DFT results

[r2SCAN meta-GGA] HoZrPt6 in Fm-3m: mass per unit volume = 17.88 g/cm3, E_hull (compound itself excluded from the hull) = 7 meV atom⁻¹, DOS at the Fermi level = 0.41 per eV per atom
[HSE06 hybrid DFT] MgSiAsP in I212121: hole Fermi surface complexity factor (HSE06) = 0.9, smallest eigenvalue of the HSE06 hole effective mass tensor = 0.31 mₑ, largest eigenvalue of the HSE06 hole effective mass tensor = 0.59 mₑ, minimum vertical separation between the two highest valence bands near the VBM (HSE06) = 0.18 eV, assured HSE06 complexity factor for holes = 0.9, assured valence-band density of states effective mass at the HSE06 level = 0.42 mₑ
[r²SCAN+rVV10] nickel oxalate (NiC2O4) in P21/c: mass per unit volume = 3.66 g/cm3, E_hull (compound itself excluded from the hull) = 89 meV atom⁻¹, cohesion energy = 5.78 eV per atom
[r2SCAN meta-GGA] half-Heusler HfCoSb(110), NM calculation: ionization potential (IP) = 4.11 eV
[r²SCAN+rVV10] Ag16Zn8Sn7VTe8S24 in Cm, (110) surface (remark: may be polar): γ_surf = 0.60 J m-2
[r²SCAN+U+rVV10] MnFe3O5 in Cmcm: modulus of elasticity in shear = 67 GPa, Young's modulus = 179 GPa
[r²SCAN+rVV10] KLa2Te3 in P-3m1: mean atomic volume = 36.6 Å3/atom
[r²SCAN+U] Li7Ta5O16 in P1, NM calculation: mean atomic volume = 11.2 Å3/atom
[r2SCAN meta-GGA] NaCl-type scandium phosphide: mean atomic volume = 18.8 Å3/atom [expt.: volume = 18.74 Å³/atom (diffraction)]
[DD-r²SCANH with spin-orbit coupling] trirutile-type magnesium tantalate: calculated band gap = 5.20 eV [expt.: optical gap = 4.28 eV (at an unstated temperature, from the absorption edge in transmission, on a single crystal)]
[r²SCAN+rVV10] Sr5Au2Bi5 in C2/m: net magnetic moment μ = 0.00 μB/atom
[r2SCAN meta-GGA] La3B2N4(101) in Immm: γ_surf = 1.31 J m-2
[RPBE] La4Bi3Te in I4/mmm, slab: large: ΔE_OH* (RPBE) = -1.05 eV, ΔE_OOH* (RPBE) = 2.20 eV, RPBE adsorption energy difference (OH minus OOH) = -3.246 eV
[r²SCAN+rVV10] rhenium sulfide selenide (ReSeS) in P-1: incompressibility = 56 GPa
[HSE06 hybrid DFT] Mg3Se2S in Cmc21: calculated Eg^dir = 3.85 eV, calculated SOC-corrected band gap = 3.77 eV, mass per unit volume = 2.90 g/cm3, E_hull (compound itself excluded from the hull) = 7 meV atom⁻¹
[r2SCAN meta-GGA] CrCu63 in Fm-3m: incompressibility = 161 GPa